{"formula": "monoclinic HfMoSn2S8", "sg": "C2/m", "case": "at p = 0.5 GPa", "xc": "r²SCAN", "a-axis length [Å]": 12.57, "lattice parameter b [Å]": 7.384, "lattice constant c [Å]": 7.063, "ρ_calc [g/cm^3]": 4.658, "average nearest-neighbor distance [Å]": 2.483, "minimum first-shell distance around Hf [Å]": 2.545}
{"formula": "cubic Sc4As3Se", "sg": "Pm-3m", "xc": "r²SCAN", "a-axis length [Å]": 5.473, "ρ_calc [g/cm^3]": 4.898, "average nearest-neighbor distance [Å]": 2.736}
{"formula": "trigonal MgHgS2", "sg": "P3m1", "case": "+2.25% uniaxial strain parallel to [1-100]", "xc": "HSE", "a-axis length [Å]": 4.173, "lattice constant c [Å]": 13.20, "ρ_calc [g/cm^3]": 4.901, "average nearest-neighbor distance [Å]": 2.495, "minimum first-shell distance around S [Å]": 2.453, "longest S–neighbour distance in the first coordination sphere [Å]": 2.573}
{"formula": "BaSrCu3O5", "sg": "Amm2", "case": "-2% biaxial strain in the (001) plane", "xc": "r²SCAN", "a-axis length [Å]": 3.593, "lattice parameter b [Å]": 3.880, "lattice constant c [Å]": 19.77, "ρ_calc [g/cm^3]": 5.972, "average nearest-neighbor distance [Å]": 2.051, "minimum first-shell distance around O [Å]": 1.869}
{"formula": "tetragonal CaLa2SnC", "sg": "P4/mmm", "xc": "r²SCAN", "a-axis length [Å]": 5.208, "lattice constant c [Å]": 5.053, "ρ_calc [g/cm^3]": 5.435, "average nearest-neighbor distance [Å]": 2.778, "mean interatomic distance between carbon and its 6 nearest neighbouring atoms [Å]": 2.578}
{"formula": "K2NiF4-type Ca2SiO4", "sg": "I4/mmm", "xc": "HSE", "a-axis length [Å]": 3.567, "lattice constant c [Å]": 11.62, "ρ_calc [g/cm^3]": 3.868, "average nearest-neighbor distance [Å]": 1.940, "minimum first-shell distance around Si [Å]": 1.783, "longest Si–neighbour distance in the first coordination sphere [Å]": 1.801, "experiment": "a = 3.564, c = 11.66 Å (K2NiF4 type, synthesized at 22-26 GPa, powder X-ray diffraction); Ca2SiO4 (β, P21/c): density = 3.28 g/cm³ (293 K)"}
{"formula": "alpha-zirconium monosilicide", "xc": "r²SCAN", "a-axis length [Å]": 7.006, "lattice parameter b [Å]": 3.795, "lattice constant c [Å]": 5.314, "ρ_calc [g/cm^3]": 5.609, "average nearest-neighbor distance [Å]": 2.601, "experiment": "a = 6.968, b = 3.778, c = 5.291 Å (diffraction, on the paper's own axes), density = 5.6 g/cm³"}
{"formula": "MgAgTe2", "sg": "Amm2", "xc": "GGA-PBEsol", "a-axis length [Å]": 5.230, "lattice parameter b [Å]": 5.638, "lattice constant c [Å]": 6.841, "ρ_calc [g/cm^3]": 6.378, "average nearest-neighbor distance [Å]": 2.858}
{"formula": "hexagonal lithium antimonide", "xc": "GGA-PBEsol", "a-axis length [Å]": 4.643, "lattice constant c [Å]": 8.258, "ρ_calc [g/cm^3]": 3.071, "average nearest-neighbor distance [Å]": 2.681, "mean interatomic distance between antimony and its 11 nearest neighbouring atoms [Å]": 2.873, "experiment": "a = 4.701, c = 8.309 Å (α, Na3As type, high-temperature modification), density = 2.98 g/cm³ (α, Na3As type, X-ray density)"}
{"formula": "tetragonal CaAuGa6", "sg": "P4/mmm", "xc": "GGA-PBEsol", "a-axis length [Å]": 4.422, "ρ_calc [g/cm^3]": 7.022, "average nearest-neighbor distance [Å]": 2.643}
{"formula": "orthorhombic Hf3InN", "sg": "Cmcm", "xc": "r²SCAN", "a-axis length [Å]": 3.329, "lattice parameter b [Å]": 11.75, "lattice constant c [Å]": 9.046, "ρ_calc [g/cm^3]": 12.47, "average nearest-neighbor distance [Å]": 2.388, "mean interatomic distance between indium and its 11 nearest neighbouring atoms [Å]": 3.082}
{"formula": "kesterite-type copper zinc tin sulfide", "case": "-4.5% uniaxial strain parallel to [001]", "xc": "r²SCAN", "a-axis length [Å]": 5.511, "lattice constant c [Å]": 10.34, "ρ_calc [g/cm^3]": 4.648, "average nearest-neighbor distance [Å]": 2.317, "minimum first-shell distance around Cu [Å]": 2.294, "longest Cu–neighbour distance in the first coordination sphere [Å]": 2.297, "experiment": "unstrained Cu2ZnSnS4 (kesterite, I-4): density = 4.564 g/cm³ (300 K, X-ray); unstrained Cu2ZnSnS4 (tetragonal, I-4): a = 5.42, c = 10.892 Å"}
{"formula": "wurtzite cadmium telluride", "sg": "P63mc", "case": "at p = 4 GPa", "xc": "r²SCAN", "a-axis length [Å]": 4.502, "lattice constant c [Å]": 7.409, "ρ_calc [g/cm^3]": 6.129, "average nearest-neighbor distance [Å]": 2.764, "minimum first-shell distance around Te [Å]": 2.764, "longest Te–neighbour distance in the first coordination sphere [Å]": 2.765, "experiment": "CdTe (P63mc) at ambient pressure: a = 4.57, c = 7.47 Å; CdTe (wurtzite, P63mc) at ambient pressure: density = 5.9 g/cm³ (300 K)"}
{"formula": "CuAu-I GaAlAs2", "xc": "GGA-PBEsol", "a-axis length [Å]": 4.014, "lattice constant c [Å]": 5.664, "ρ_calc [g/cm^3]": 4.486, "average nearest-neighbor distance [Å]": 2.456, "minimum first-shell distance around As [Å]": 2.456, "longest As–neighbour distance in the first coordination sphere [Å]": 2.456}
{"formula": "orthorhombic Sn2Si3", "sg": "Imm2", "case": "at p = 4.5 GPa", "xc": "r²SCAN", "a-axis length [Å]": 4.058, "lattice parameter b [Å]": 4.099, "lattice constant c [Å]": 29.02, "ρ_calc [g/cm^3]": 4.427, "average nearest-neighbor distance [Å]": 2.468, "minimum first-shell distance around Si [Å]": 2.375}
{"formula": "rhombohedral MgCdHg3S5", "sg": "R3m", "case": "biaxially strained by -1.5% in the (10-10) plane", "xc": "r²SCAN", "a-axis length [Å]": 4.192, "lattice constant c [Å]": 49.87, "ρ_calc [g/cm^3]": 5.999, "average nearest-neighbor distance [Å]": 2.511, "minimum first-shell distance around Mg [Å]": 2.436, "longest Mg–neighbour distance in the first coordination sphere [Å]": 2.491}